Simulation summary

GGA-PBEsol gives monoclinic VPdPt4 (C2/m) a density of states N(E) averaged over approximately E_F ± 0.4 eV of 1.080 states/eV per atom.
GGA-PBEsol gives trigonal PdPtTe2 (P-3m1) (superlattice, 3/3 stacking) an average volume per atom of 21.2 Å³/atom.
r²SCAN predicts that tetragonal Sr3Zn (P4/mmm) has an E_form of -0.08 eV atom⁻¹.
HSE predicts that orthorhombic ordered K0.5Rb0.5BrF (Cmme) (superlattice, 2/2 stacking) has an E_form of -1.88 eV atom⁻¹.
r²SCAN gives fluorite-type strontium fluoride an average volume per atom of 16.2 Å³/atom. Experimentally, it has a volume of 15.54 Å³/atom (diffraction).
DFT-LDA predicts that CuPN2 (I-42d) has an average volume per atom of 9.3 Å³/atom.
GGA-PBEsol predicts that tetragonal U2SbAsSe2 (P-4m2) (superlattice, 1/1 stacking) has a theoretical density of 10.36 g/cm^3, a mean nearest-neighbour distance of 2.869 Å, a cell parameter a of 3.998 Å, a lattice parameter c of 8.325 Å, an avg. distance from Sb to its 8 NNs of 2.979 Å and an avg. distance from As to its 8 NNs of 2.979 Å.
r²SCAN predicts that monoclinic ordered InSb0.5As0.5 (Cm) has a cell parameter a of 16.60 Å, a b-axis length of 4.473 Å, a lattice parameter c of 7.737 Å, a theoretical density of 5.565 g/cm^3, a mean nearest-neighbour distance of 2.703 Å and a β (conventional cell) of 117.6 °.
SevenNet-0 (machine-learned potential) gives tetragonal CuHg2GaS4 (I-42m) a bulk elastic modulus of 59 GPa.
SevenNet-0 (machine-learned potential) gives orthorhombic Ta2Nb2FePt (Cmmm) (superlattice, 2/2 stacking) an average volume per atom of 16.7 Å³/atom.
r²SCAN predicts that SrCoPdGa (P21/m) (2 + 2 superlattice) has a computed E_g of 0.00 eV.
DD-r²SCANH gives tetragonal ordered Sr0.5Ca0.5MoO4 (I-4) (superlattice, 1/1 stacking) a computed E_g of 6.16 eV.
r²SCAN+rVV10 gives rhombohedral Ba2La4FeCo (R3m) (superlattice, 2/2 stacking) a computed E_g of 0.00 eV.
GGA-PBEsol gives hexagonal nickel germanide (P6/mmm) a density of states N(E) averaged over approximately E_F ± 0.4 eV of 0.615 states/eV per atom.
r²SCAN gives tetragonal ordered ScAgCuIn0.5Ga0.5 (P-4m2) (superlattice, 3/3 stacking) an E_form of -0.32 eV atom⁻¹.
vdW-DF-cx predicts that B2 RhAl (Pm-3m) has a density of states N(E) averaged over approximately E_F ± 0.4 eV of 0.352 states/eV per atom.
HISS predicts that orthorhombic ScNiGa (Imma) has a density of states N(E) averaged over approximately E_F ± 0.4 eV of 0.403 states/eV per atom.
HSE predicts that orthorhombic LiIr2Sn2 (Pmmn) has a density of states N(E) averaged over approximately E_F ± 0.4 eV of 0.309 states/eV per atom.
HSE06+BSE gives monoclinic Sc2C3N6 (C2/m) a binding energy E_b of the lowest-energy direct exciton of 0.670 eV, an E_X (lowest bright state) of 2.616 eV, an energy at which optical absorption first reaches 10 per micrometre of 2.538 eV, a R at 589 nm of 19.77 % and a real refractive index (589 nm) of 2.601.
r²SCAN gives calcium oxide a ν_H of 0.216, a longitudinal wave velocity of the polycrystalline aggregate of 8.226 km/s, an aggregate shear-wave velocity V_S of 4.952 km/s and a Debye temperature derived from elastic moduli of 678.0 K. Experiment gives CaO (Fm-3m) a Poisson's ratio of 0.21 (polycrystal, 298 K), a longitudinal speed of sound of 8.094 km/s (300 K, isotropic average from elastic moduli), a transverse speed of sound of 4.92 km/s (rock salt, 298 K, Hill average of single-crystal constants, ultrasonic pulse) and a Debye temperature of 680 K.
HSE predicts that tetragonal ordered MgS0.25Se0.75 (I-42m) has a computed E_g of 3.78 eV.
GGA-PBEsol predicts that W (Im-3m) has a density of states N(E) averaged over approximately E_F ± 0.4 eV of 0.491 states/eV per atom, an arithmetic mean of the Voigt and Reuss shear moduli of 157.3 GPa, an E_VRH of 406.1 GPa, an elastic stiffness c11 of 548.1 GPa, an elastic stiffness c12 of 211.3 GPa and an elastic stiffness c44 of 150.3 GPa. In experiments on W (Im-3m), the shear modulus is 160.6 GPa (293 K), the Young's modulus is 390 GPa, the C11 is 501 GPa (bcc), the C12 is 200 GPa (single crystal, 298 K) and the C44 is 151.5 GPa (single crystal).
r²SCAN predicts that cubic LuVCo4 (F-43m) has a computed E_g of 0.00 eV.
r²SCAN gives cubic MnCoPtAl (F-43m) a computed E_g of 0.00 eV.
HSE gives tetragonal BaAuP (I-4m2) (remark: doubtful: it includes the strain energy of another functional's geometry) an E_form of -0.89 eV atom⁻¹.
revTPSS predicts that TiNbPt2Si2 (Pmc21) (1 + 1 superlattice) (remark: doubtful: the average over energy may be far from the value at the Fermi level itself, and can even change the other way) has a density of states N(E) averaged over approximately E_F ± 0.4 eV of 0.535 states/eV per atom.
N12 gives trigonal PdRu (P-3m1) (superlattice, 2/2 stacking) a density of states N(E) averaged over approximately E_F ± 0.4 eV of 1.163 states/eV per atom.
r²SCAN predicts that BaCa2Mg (P4mm) has a bulk elastic modulus of 16 GPa.
r²SCAN predicts that rhombohedral Sc4CoZnAl2 (R-3m) has a density of states N(E) averaged over approximately E_F ± 0.4 eV of 0.458 states/eV per atom, a degree of spin polarisation around E_F of 12.14 % and a largest local magnetic moment (spin contribution) of 1.586 μB.
MACE-MPA-0 (machine-learned potential) gives hexagonal YPtPdIn (P6_3mc) an E_form of -0.91 eV atom⁻¹.
BLYP gives orthorhombic BaLaLuO2 (Pmmn) (superlattice, 2/2 stacking) (remark: doubtful: it includes the strain energy of another functional's geometry) an E_form of -2.33 eV atom⁻¹.
PET-OMat-S (machine-learned potential) predicts that monoclinic Ta2Nb5V5 (P2/c) (superlattice, 2/2 stacking) has an average volume per atom of 16.4 Å³/atom.